crystal; symmetry; case; functional; remark; result; expt.
GaAlAsSb; Pm; -; PBE; -; formation energy -0.25 eV atom⁻¹; -
Cd2SnSiN4; Pc; -; PBE; -; "length of lattice vector a 5.572 Å; b lattice parameter 7.054 Å; lattice constant c 5.718 Å; density 6.319 g/cm³; mean nearest-neighbour (NN) spacing 1.964 Å; angle β between the conventional lattice vectors a and c 90.02 degrees"; -
CaVS3; No. 99; -; PBE; -; "density 2.731 g/cm³; mean nearest-neighbour (NN) spacing 2.372 Å; length of lattice vector a 4.488 Å; lattice constant c 5.651 Å; mean distance between the vanadium site and the 5 closest atoms 2.309 Å"; -
LiInFe4O8; No. 216; -; MACE-MPA-0 (machine-learned potential); not the ground state; volume 11.7 A^3/atom; -
Re3B; No. 63; -; r2SCAN; -; volume 12.3 A^3/atom; volume = 12.21 Å³/atom (diffraction)
MgZn3O4; No. 156; (11-20) biaxial strain, ε_∥ = +1%, ε_⊥ = 0; PBEsol; -; "mean nearest-neighbour (NN) spacing 1.986 Å; shortest Mg–neighbor distance in the first coordination shell 1.975 Å; longest Mg–X distance (X = first-shell neighbor) 2.000 Å"; -
Eu2GeP2; No. 72; -; PBE+U; -; formation energy -0.68 eV atom⁻¹; -
Ti2Ni2GeSi3; No. 6; -; PBEsol; -; volume 13.6 A^3/atom; -
Co5Pd; No. 155; ε_[1-100] = -2%, uniaxial; EAM (force field); -; volume 11.8 A^3/atom; -
rutile FeF2; P42/mnm; +3.38% shear strain between [110] and [001]; MACE-MPA-0 (machine-learned potential); -; "ΔE vs. the undeformed cell 1.283 meV/atom; shearing stress 0.943 GPa"; -
HfSnO4; No. 65; ε_[001] = +2.4%, uniaxial; PBEsol; without LO-TO splitting; top zone-centre optical mode 755 cm^-1; -
PdPt2; P63/mmc; -; PBE; -; mean density of states in a window of roughly ±0.2 eV centred on E_F 1.776 states/eV per atom; -
CaHgC2O6; R-3; -; r2SCAN; -; "density 4.845 g/cm³; mean nearest-neighbour (NN) spacing 1.507 Å; length of lattice vector a 5.060 Å; lattice constant c 16.73 Å; mean distance between the mercury site and the 6 closest atoms 2.395 Å"; -
Sn2GeTe3; No. 164; (0001)-plane biaxial strain: -1%; PBEsol; -; mean in-plane stress (negative in compression) -0.687 GPa; -
Pd2GeSi; Pmn21; -0.75% uniaxial strain along [001]; PBEsol; -; "length of lattice vector a 3.503 Å; b lattice parameter 5.679 Å; lattice constant c 6.109 Å; density 8.569 g/cm³; mean nearest-neighbour (NN) spacing 2.460 Å; shortest Si–neighbor distance in the first coordination shell 2.423 Å"; -
Cd2OTe; No. 156; under 1 GPa pressure; PBE; -; "length of lattice vector a 4.040 Å; lattice constant c 7.038 Å; density 6.149 g/cm³; mean nearest-neighbour (NN) spacing 2.379 Å; shortest Te–neighbor distance in the first coordination shell 2.778 Å; longest Te–X distance (X = first-shell neighbor) 2.882 Å"; -
LuScSi2O7; No. 5; (010)-plane biaxial strain: +1.6%; PBE; -; calculated band gap 4.54 eV; -
KNaH4N2; No. 6; -; PBE; doubtful; orientationally averaged effective hole mass (harmonic average) 2.719 mₑ; -
Th2CeO6; No. 71; ε_[001] = -0.8%, uniaxial; PBEsol; -; calculated band gap 1.97 eV; -
KMnSb; No. 129; -; r2SCAN+rVV10; -; highest spin magnetic moment among all atomic sites 4.204 μB; ordered moment = 4.1 μB (powder, for Mn, 11 K, neutron diffraction)
ZrSi2O6; No. 21; (001)-plane biaxial strain: +3.6%; SevenNet-0+D3(BJ) (machine-learned potential); -; "ΔE vs. the undeformed cell 13.06 meV/atom; mean in-plane stress (negative in compression) 3.367 GPa"; -
Li6WO6; No. 148; -; PBE; -; "frequency of the lowest Γ-point optical mode (negative values denote imaginary frequencies) 171.4 cm^-1; mean electronic dielectric constant ε_∞ 3.658; long-wavelength index of refraction (isotropic average) 1.913; double refraction (n_e − n_o) 0.060"; -
CuMnSb; No. 119; -; PBEsol; -; net magnetization 0.00 μB per atom; -
GeSi2C2Sn; No. 8; ε_[010] = +0.5%, uniaxial; optB88-vdW; -; mean density of states in a window of roughly ±0.2 eV centred on E_F 0.055 states/eV per atom; -
TiRuSi; No. 62; -; PBE; doubtful: it includes the strain energy of another functional's geometry; formation energy -0.78 eV atom⁻¹; -
InAl4P5; No. 160; ε_[0001] = -3%, uniaxial; SCAN; -; "orientationally averaged effective hole mass (harmonic average) 0.408 mₑ; ΔE vs. the undeformed cell 9.341 meV/atom; stress along the uniaxial loading direction (positive for tension) -4.551 GPa"; -
InAlN2; No. 160; -; PBE+D3; -; volume 13.2 A^3/atom; -
Sr2PbTiO6; P4mm; -; PET-OMat-S (machine-learned potential); -; volume 15.2 A^3/atom; -
KNiP3O9; No. 146; (11-20)-plane biaxial strain: -1.5%; PBE; -; net magnetization 0.14 μB per atom; -
CuSe (copper(II) selenide); No. 194; initialized in the NiAs-type phase; PBE+D4; -; calculated band gap 0.00 eV; -
Mo4Se7S; -; 2D form, strained +1% along both in-plane axes; PBE; doubtful; electron affinity χ 3.77 eV; -
SnCdSSe; -; 2D form; LDA; doubtful; ionisation energy 4.64 eV; -